DFT results

With PET-OMat-S (machine-learned potential), we obtain for BaTiPCl in R3m a lowest optical phonon frequency at Γ (imaginary shown as negative) of 83.34 1/cm.
With r2SCAN+rVV10, we obtain for rutile niobium(IV) oxide a volume of 11.7 Å³/atom. Experimentally, NbO2 (I41/a) has a volume of 11.72 Å³/atom (diffraction).
Calculations on NaNbO3 in R3m (+0.75% biaxial strain in the (0001) plane) with GGA-PBE yield a calculated smallest direct gap of 3.461 eV. Experimentally, unstrained NaNbO3 (Pbcm) has a smallest direct gap of 4.45 eV (295 K, spectroscopic ellipsometry).
Calculations on Mg2ZrTiO6 in P4/mmm with GGA-PBE yield a me* of 0.27 m_0.